Within HSE06, CuBi$_3$O$_6$(110) surface (P2/m) (6.3 Å thick film) is found to have a theoretical E$_{gap}$ of 1.96 eV.
Within PBEsol, the neutral Vac$_{Ga}$ defect in ordered In$_{0.5}$Ga$_{0.5}$S (I4/mcm) (32-atom supercell, referenced to the pure elements) is found to have an E$_f$ of 3.32 eV.
Within LDA, the neutral O$_{i}$ defect in WCr$_4$ (I4/m) (25-atom simulation cell, W-rich chemical potentials) (remark: doubtful: it includes the strain energy of another functional's geometry) is found to have an E$_f$ of -1.99 eV.
The neutral Mo$_{Ta}$ defect in TaMo$_4$Si$_3$ (C2/c) (32-atom supercell, referenced to the pure elements) was studied in HSE06 (remark: doubtful: it includes the strain energy of another functional's geometry), where its E$_f$ equals 0.08 eV.
Within r2SCAN+D3(BJ), copper metasilicate (Pmma) (remark: not the ground state) is found to have an a-axis length of 8.609 angstrom, a b lattice parameter of 2.832 angstrom, a c-axis lattice parameter of 4.598 angstrom, a calculated density of 4.136 g/cc, a ⟨d$_{NN}$⟩ of 1.685 angstrom and a mean interatomic distance between silicon and its 4 nearest neighbouring atoms of 1.639 angstrom. In the lab, it shows a = 8.774, b = 2.833, c = 4.636 Å (orthorhombic, CuGeO3 type, powder, standard setting, X-ray diffraction, on the paper's own axes).
A sheet of InGaSeTe (P3m1) (3 layers) was studied in HSE06+D3, where its ⟨d$_{NN}$⟩ equals 2.626 angstrom, its thickness between the outermost atoms equals 22.38 angstrom and its mean layer spacing equals 8.611 angstrom.
ordered Hf$_{1.5}$Ti$_{0.5}$Ru (Amm2) was studied in MACE-MPA-0 (machine-learned potential), where its heat of formation equals -0.47 eV per atom.
Within r2SCAN, the (010) surface of Cd4ZnS4Se (Imm2) (4.1 Å film) is found to have an electron affinity of 3.63 eV.